Computed values

| Formula | Symmetry | Functional | V/N [Å3/atom] | lab value |
|---|---|---|---|---|
| La3SnS3 | C2, no. 5 | r2SCAN+rVV10 | 26 | - |
| Tl2SrTa2O7 | C2/m, no. 12 | r2SCAN+rVV10 | 15 | - |
| SiNH | Pca21, no. 29 | DFT-PBE | 14 | - |
| Ba3Er2O6 | R-3c, no. 167 | DFT-r2SCAN | 18 | - |
| MnTeO3 | Pnma, no. 62 | r2SCAN+U | 13 | - |
| BaZnF4 | Cmc21, no. 36 | r2SCAN+rVV10 | 14 | volume 14.93 Å³/atom (290 K, diffraction) |
| SrIr2Ga3 | P6/mmm, no. 191 | DFT-r2SCAN | 18 | - |
| Li2CoCrO4 | R-3m, no. 166 | r2SCAN+U | 8 | - |